Computed values

| formula | space group | system | theory | remark | result | experiment |
|---|---|---|---|---|---|---|
| InLi$_2$Tl | F$\bar{4}$3m, no. 216 | - | PBE | - | lowest Γ-point phonon frequency excluding acoustic modes (imaginary reported as negative) 101.2 cm-1 | - |
| AlVC2 | P3m1 | +2% biaxial strain in the (0001) plane, other dimensions held | PBEsol | - | calculated E$_{gap}$ 0.0 eV | - |
| Al$_2$GaN$_3$ | Cmc2$_1$, no. 36 | - | LDA | - | cell volume per atom 11 Å3/atom | - |
| Al$_4$GaInN$_6$ | Cm, no. 8 | -0.75% uniaxial strain along [010] | PBEsol | - | calculated smallest valence-to-conduction band gap at the same k-point 2.337 eV | - |
| Mo2SSe3 | - | sheet, +3.2% uniaxial strain along a shortest lattice vector, other dimensions held | HSE06@PBE | doubtful | ionization energy 5.4 eV | - |
| 1T-Cl$_2$V | P$\bar{3}$m1, no. 164 | - | PET-OMat-S+D3(BJ) (machine-learned potential) | not the ground state | K$_0$ 19 GPa | bulk modulus = 22.5 GPa |
| ordered Ge$_{0.5}$Sn$_{0.5}$SSe | - | 2D sheet, +1.2% biaxial strain in its plane | PBEsol | doubtful: the gap is so narrow that the bands may be inverted | harmonic mean of the directional hole effective masses 0.358 mₑ | - |
| Sn2TiTaO6 | Pmm2 | -1% biaxial strain in the (001) plane | r2SCAN | - | cell volume per atom 13 Å3/atom | - |
| Sn3GeO8 | P2 | +2% uniaxial strain along [010] | PBE | - | m$_e$* 0.12 mₑ | - |
| 2H-BaMnO3 | P63/mmc | - | PBE | not the ground state | formation enthalpy -2.3 eV/atom | - |
| Pb$_2$S$_4$Sn | Ama2, no. 40 | - | PET-MAD-S 1.6 (machine-learned potential) | - | Voigt–Reuss–Hill shear modulus 10.39 GPa; E$_{VRH}$ 27.94 GPa; Voigt-Reuss-Hill Poisson ratio ν$_{VRH}$ 0.345; longitudinal sound speed in the polycrystalline material 2.745 km s⁻¹; v$_t$ (polycrystal) 1.336 km s⁻¹; θ$_D$ from the mean sound velocity 149.1 K | - |
| Pb$_2$S$_3$Sn | Immm, no. 71 | - | PET-MAD-S 1.6 (machine-learned potential) | - | formation enthalpy -0.6 eV/atom | - |
| Al$_3$Ga$_2$NP$_4$ | Cm, no. 8 | -1% biaxial strain in the (100) plane | PBEsol | - | lattice parameter along the a axis 12.31 angstrom; b 3.669 angstrom; lattice constant c 9.014 angstrom; density ρ 3.367 g/cm^3; mean nearest-neighbour (NN) spacing 2.176 angstrom; shortest N–neighbor distance in the first coordination shell 1.915 angstrom | - |
| α-Ta5Si3 | I4/mcm | +1% biaxial strain in the (110) plane, other dimensions held | r2SCAN | - | mean nearest-neighbour (NN) spacing 2.572 angstrom; shortest Ta–neighbor distance in the first coordination shell 2.568 angstrom; longest Ta bond length in the first coordination shell 3.237 angstrom | - |
| antifluorite Cl$_6$K$_2$Sn | - | - | HSE06 | - | calculated E$_{gap}$ 3.8 eV | - |
| GeO$_6$Si$_2$ | C2, no. 5 | +1.5% uniaxial strain along [001] | PBEsol | - | m$_e$* 0.54 mₑ | - |
| Rb2SrGeI6 | P4/mmm | at 1.5 GPa | PBE | - | cell volume per atom 45 Å3/atom | - |
| PtSe$_4$W | P$\bar{3}$m1, no. 164 | - | r2SCAN+rVV10 | doubtful | DOS within ~0.2 eV of E$_F$ 0.189 states/eV per atom | - |
| Mn$_2$NiO$_3$ | P$\bar{3}$m1, no. 164 | - | PBEsol | - | net magnetization 1.7 μB per atom | - |
| HfO$_4$Si | Pmc2$_1$, no. 26 | - | PBE | - | calculated smallest valence-to-conduction band gap at the same k-point 5.080 eV | - |
| SiO2 | C2221 | +2% biaxial strain in the (001) plane | r2SCAN | - | calculated smallest valence-to-conduction band gap at the same k-point 6.226 eV | unstrained SiO2 (P42/mnm): optical gap = 8.75 eV (single crystal, 290 K, optical absorption threshold) |
| GeO | - | 2D sheet | PBE | - | mean nearest-neighbour (NN) spacing 1.968 angstrom; vertical height h between the lowest and highest atoms 2.243 angstrom; lattice parameter along the a axis 3.006 angstrom; b 4.641 angstrom; average nearest-neighbor distance at the 3-coordinate O site 1.968 angstrom | - |
| Se$_2$Ta | - | 2D sheet | PBE | - | DOS within ~0.2 eV of E$_F$ 0.793 states/eV per atom | - |
| Mo$_2$S$_8$TaW | Imm2, no. 44 | - | r2SCAN+D3(BJ) | - | formation enthalpy -1.1 eV/atom | - |